First-principles data

compound & space group & system & theory & result & measured \\
\hline
SiC & P3m1 & - & GGA-PBEsol & average volume per atom 10.4 Å^3/atom & SiC (R3m): volume = 10.33 Å³/atom (diffraction) \\
TlInSe$_3$ & R3m, rhombohedral & - & DFT-LDA & lowest Γ-point phonon frequency excluding acoustic modes (imaginary reported as negative) 28.40 cm⁻¹ & - \\
Ti$_4$Co$_5$Ni & P4/mmm, tetragonal & - & GGA-PBEsol & spin polarization near the Fermi level -10.74 % & - \\
ordered Sn$_{0.5}$Si$_{0.5}$O$_2$ & P2$_1$, monoclinic & +3.6% uniaxial strain along [100], other dimensions held & GGA-PBEsol & electron effective mass 0.54 m_e & - \\